DFT results

- Pt2MgSc [I4/mmm, #139]: r²SCAN formation enthalpy -1.1 eV atom⁻¹
- AlNb3O6 [P6322]: r²SCAN magnetic moment per atom 0.0 μB per atom
- Pb5Mg [C2/m, #12]: r²SCAN magnetic moment per atom 0.0 μB per atom
- VTlI4 [P-1, #2]: r2SCAN+U+rVV10 computed bandgap 0.7 eV
- RbK4As2 [R-3m]: r2SCAN+rVV10 formation enthalpy -0.5 eV atom⁻¹
- Li2EuGeS4 [I-42m]: GGA-PBE density ρ 3.66 g/cm3, E_hull (compound itself excluded from the hull) -13 meV/atom, cohesive energy of the solid 3.88 eV atom⁻¹ [lab value: density = 3.694 g/cm³ (tetragonal, 173 K, calculated from X-ray cell)]
- MnO3Cl [Cmc21]: GGA-PBE average volume per atom 24 Å3/atom
- Th2YH6 [I4/mmm, #139]: r2SCAN+rVV10 magnetic moment per atom 0.0 μB per atom
- C16 NiZr2 [I4/mcm, #140]: GGA-PBE density ρ 7.23 g/cm3, cohesive energy of the solid 6.05 eV atom⁻¹, electronic DOS g(E_F) 1.11 per eV per atom [lab value: density = 7.234 g/cm³ (single crystal, 293 K)]
- Cu3TlS2 [R-3m, #166]: HSE computed bandgap 1.2 eV
- In2MgS4 [Fd-3m, #227]: r²SCAN density ρ 4.03 g/cm3, cohesive energy of the solid 3.66 eV atom⁻¹ [lab value: density = 4.132 g/cm³ (spinel, X-ray density)]
- AuCs3Se [Pnma, #62]: GGA-PBE average volume per atom 56 Å3/atom
- Nb2PuSi2Sb2 [I4/mmm, #139]: GGA-PBE formation enthalpy -0.5 eV atom⁻¹
- CuCN2 [Cmcm, #63]: r2SCAN+rVV10 average volume per atom 11 Å3/atom [lab value: volume = 10.86 Å³/atom (diffraction)]
- Pa8Ni6Sn [R-3]: r²SCAN average volume per atom 20 Å3/atom
- BeZnB2O5 [P-1, #2]: r2SCAN+rVV10 K_0 80 GPa
- GaBiO3 [R3c, #161]: r2SCAN+rVV10 density ρ 9.05 g/cm3, cohesive energy of the solid 4.52 eV atom⁻¹
- Mn4Cs2F13 [P1, #1]: GGA-PBE maximum local magnetic moment 3.70 Bohr magnetons, saturation magnetisation μ_0M_s 0.60 T, energy gain of the FM state over the most stable alternative spin configuration 2 meV per magnetic atom
- FeTiBC [Cmcm, #63]: r²SCAN K_0 220 GPa
- ordered Cs0.5Rb1.5S [Pmc21, #26]: r2SCAN+rVV10 density ρ 3.56 g/cm3, E_hull (compound itself excluded from the hull) 2 meV/atom, cohesive energy of the solid 2.82 eV atom⁻¹
- RhCoBi2O6 [C2/m, #12]: r²SCAN formation enthalpy -1.1 eV atom⁻¹
- Sn2Co2Th [P4/nmm, #129]: r²SCAN formation enthalpy -0.2 eV atom⁻¹
- Al3Mo2Si [C2, #5]: r²SCAN density ρ 5.69 g/cm3, E_hull (compound itself excluded from the hull) 83 meV/atom, cohesive energy of the solid 4.76 eV atom⁻¹, electronic DOS g(E_F) 0.34 per eV per atom
- Ta2AgRbO6 [Fm-3m, #225]: r²SCAN computed bandgap 2.5 eV